At the BLYP level, orthorhombic In3P2Sb (Imm2, #44) (shear strain of +6.75% between the [010] and [100] directions) shows a ΔE vs. the undeformed cell of 7.669 meV atom⁻¹ and a shearing stress (τ) of 1.147 GPa.
According to PET-OMat-S (machine-learned potential), trigonal Al2Co8NbW (P3m1, #156) (remark: without LO-TO splitting) has a highest-frequency Γ mode without LO–TO splitting of 397 cm⁻¹.
At the PBE+D3(BJ) level, rhombohedral S2V (R3m, #160) shows a mean atomic volume of 16.2 Å³/atom.
According to LDA, CoNi4Si10 (I4/m) (-2% biaxial strain in the (001) plane) has a density of states within about 0.4 eV of the Fermi energy of 0.215 states/eV per atom.
According to GGA-PBEsol, In2O3 (Pbcn) (-3.6% uniaxial strain along [001]) (remark: doubtful) has a directionally averaged hole effective mass (harmonic mean) of 1.956 mₑ.
According to LDA (VWN), a sheet of GeSnS2Se2 has a calculated smallest valence-to-conduction band gap at the same k-point of 0.551 eV.
At the PET-MAD-S 1.6 (machine-learned potential) level, hexagonal AuO2Pb (P6_3/mmc, #194) (+1.6% axial strain in the [0001] direction) shows a ΔE vs. the undeformed cell of 1.804 meV atom⁻¹ and a tension-positive uniaxial stress of 2.059 GPa.
According to rev-vdW-DF2, rhombohedral CGePbTe (R3m, #160) has a ΔHf of 0.34 eV atom⁻¹.
At the SevenNet-l3i5 (machine-learned potential) level, TiMoCN (R3m) (remark: without LO-TO splitting) shows a highest-frequency Γ mode without LO–TO splitting of 731 cm⁻¹.
At the GGA-PBEsol level, Si2GeSn (P3m1) (remark: doubtful: it includes the strain energy of another functional's geometry) shows a ΔHf of 0.15 eV atom⁻¹.
According to GGA-PBEsol, a sheet of PbSe (+1% biaxial strain in its plane) has an E_vac − E_CBM of 3.35 eV.
In experiments on CaTiO3 (Pnma), the volume is 11.17 Å³/atom (298 K, diffraction). According to PET-OMAD-S (machine-learned potential), CaTiO3 (Amm2) has a mean atomic volume of 11.5 Å³/atom.
According to HSE06@PBE, a sheet of PbZrBr6 (+1.5% biaxial strain in its plane) has an IP of 7.67 eV.
In the lab, Li2S (Fm-3m) shows a volume of 15.62 Å³/atom (diffraction). According to PET-OMat-S+D3(BJ) (machine-learned potential), antifluorite Li2S (Fm-3m) has a mean atomic volume of 14.3 Å³/atom.
At the PW91 level, 3C-CSi (-1% (001) biaxial strain) shows a ΔE vs. the undeformed cell of 2.852 meV atom⁻¹ and an avg. in-plane stress (+ = tension) of -4.449 GPa.
At the rev-vdW-DF2 level, orthorhombic AlBN2 (Pmma, #51) shows an electron effective mass m* of 0.50 mₑ.
As measured, unstrained Gd2Ge2Mg (P4/mbm) has a = 7.291, c = 4.283 Å (diffraction). According to GGA-PBE, tetragonal Gd2Ge2Mg (P4/mbm, #127) (+0.75% axial strain in the [001] direction) has an a-axis lattice constant of 7.331 angstrom, a lattice constant c of 4.320 angstrom, a theoretical density of 6.923 g/cm3, an average nearest-neighbour interatomic distance of 2.798 angstrom, a minimum first-shell coordination distance d_min of Ge of 2.550 angstrom and a maximum distance from Ge to its first-shell neighbors of 2.550 angstrom.
At the GGA-PBEsol level, MgCdSn2O6 (R3) (at 16 GPa) shows a directionally averaged hole effective mass (harmonic mean) of 2.176 mₑ.
According to PET-OMat-S (machine-learned potential), trigonal LaO3Y (P3m1, #156) has a minimum optical phonon frequency ω_min at the Γ point (imaginary modes negative) of 111.4 cm⁻¹.
At the LAK level, tetragonal Ba3Hf2O9Ta (P4/mmm, #123) (remark: doubtful) shows a density of states within about 0.4 eV of the Fermi energy of 0.150 states/eV per atom.
At the GGA-PBE level, a 2D form of NbSe4W (biaxial strain ε∥ = +0.5%) shows a density of states within about 0.2 eV of the Fermi energy of 0.553 states/eV per atom, a ΔE vs. the undeformed cell of 0.486 meV atom⁻¹ and an avg. in-plane σ2D (tension > 0) of 0.606 N/m.
At the GGA-PBE level, tetragonal C2TiW (P4/mmm, #123) shows a ΔHf of -0.48 eV atom⁻¹.
According to GGA-PBE, ZrMoSi4 (P2) has a ΔHf of -0.48 eV atom⁻¹.
At the PBEsol+D3(BJ) level, orthorhombic HgO (shear strain of +1.5% between the [001] and [100] directions) shows a directionally averaged hole effective mass (harmonic mean) of 1.238 mₑ.
According to HSE06@PBE, CdGaS2Cl (P2/m) has a calculated bandgap energy of 1.52 eV.
At the GGA-PBEsol level, rhombohedral Ge6SiSn3 (R3m, #160) shows a mean atomic volume of 26.0 Å³/atom.
At the RPBE level, FeCoPt (Imm2) (+2% uniaxial strain along [010]) shows a density of states within about 0.2 eV of the Fermi energy of 1.069 states/eV per atom, an average Fermi velocity of 2.873 10⁵ m/s, a spin polarisation of the electronic states near the Fermi level of -68.84 % and a maximum site-projected spin moment of 2.793 μB.
According to GGA-PBE, orthorhombic Si9Sn (Imm2, #44) (remark: doubtful: it includes the strain energy of another functional's geometry) has a ΔHf of 0.06 eV atom⁻¹.
According to PET-MAD-S 1.6 (machine-learned potential), rhombohedral N3Nb2Ta (R32, #155) (-3% (0001) biaxial strain) has a ΔE vs. the undeformed cell of 41.27 meV atom⁻¹ and an avg. in-plane stress (+ = tension) of -21.12 GPa.
At the LDA level, tetragonal Na4SSe (P4/mmm, #123) (+2% (001) biaxial strain) shows an electron effective mass m* of 0.24 mₑ.
As measured, Mg2Ni (P6222) at ambient pressure has a volume of 17.25 Å³/atom (diffraction). At the GGA-PBE level, Mg2Ni (I4/mcm) (at 20 GPa) shows a mean atomic volume of 14.0 Å³/atom.
At the GGA-PBE level, trigonal C6Si5Sn (P3m1, #156) (+2.4% axial strain in the [0001] direction) shows a mean transverse strain ε_trans of -0.224 %.